rVV10 gives gamma-GaSe (R3m) (+0.8% uniaxial strain along [11-20]) a computed band-gap energy of 0.24 eV. Experiment gives unstrained GaSe (R3m) a band gap of 2.0 eV.
PET-OMAD-S (machine-learned potential) gives RhPdZn₂ (#123) a C44 of 98.95 GPa, a polycrystalline Poisson's ratio ν (Hill average) of 0.321, an isotropic aggregate V_P of 4.939 km/s, a S-wave velocity of the polycrystalline material of 2.535 km/s and an elastic Debye temperature θ_D of 356.4 K.
r²SCAN gives V2RhSi2 (P4/mbm) a DOS near E_F (about ±0.2 eV) of 0.703 states/eV per atom.
LDA (VWN) predicts that Ni₅Ag (#123) (on the lattice of Pd5Ag) (remark: doubtful: a control may not isolate what it is meant to, or may not be quite as described) has a DOS near E_F (about ±0.2 eV) of 1.797 states/eV per atom, a spin polarization around the Fermi energy of -78.19 % and a maximum local spin moment of 0.711 Bohr magnetons.
GGA-PBEsol predicts that InAl4As2Sb3 (Cm) (+1% uniaxial strain along [010]) has a computed band-gap energy of 0.82 eV.
LDA predicts that CdMg₄O₅ (#119) (+2.25% shear strain between [001] and [100]) has a computed band-gap energy of 1.88 eV.
TASK gives Rh2As2SeS (P21) (remark: doubtful) an electron effective mass of 0.50 m₀.
HSE06 gives SrAgSb (P63/mmc) a computed minimum direct band gap of 1.108 eV.
HSE06 gives Ca₂PdZn₂ (#71) a volume of 22.7 Å3/atom.
GGA-PBEsol gives χ-WCo₃ (-3% biaxial strain in the (10-10) plane) a DOS near E_F (about ±0.2 eV) of 0.862 states/eV per atom, a spin polarization around the Fermi energy of -2.27 %, a maximum local spin moment of 0.153 Bohr magnetons, an E_strain of 39.88 meV per atom and an average in-plane stress (tensile positive) of -19.63 GPa.
PET-OMat-S (machine-learned potential) predicts that Zr₂GaC (#194) has an E_form of -0.77 eV/atom.
r²SCAN gives BaMg₂Sb₂ (#139) (remark: without LO-TO splitting) a highest-frequency Γ mode without LO–TO splitting of 269 cm-1.
PET-OMat-S (machine-learned potential) predicts that TiRh2 (Cmmm) has an E_form of -0.69 eV/atom.
r²SCAN predicts that Ta₂AgPt₅ (#123) has a DOS near E_F (about ±0.2 eV) of 0.346 states/eV per atom.
r²SCAN gives BeCd₄S₂Te₃ (#160) a lowest optical phonon frequency at Γ (imaginary shown as negative) of 21.20 cm-1, an isotropic average of the lattice thermal conductivity tensor at 300 K of 2.765 W m⁻¹ K⁻¹, a phonon thermal conductivity κ_ph in the plane normal to c at 300 K of 3.319 W m⁻¹ K⁻¹ and a directionally averaged lattice thermal conductivity at 300 K without isotope scattering of 2.807 W m⁻¹ K⁻¹.
r²SCAN gives Ba2Mg2AlGa5 (C222) a computed band-gap energy of 0.00 eV.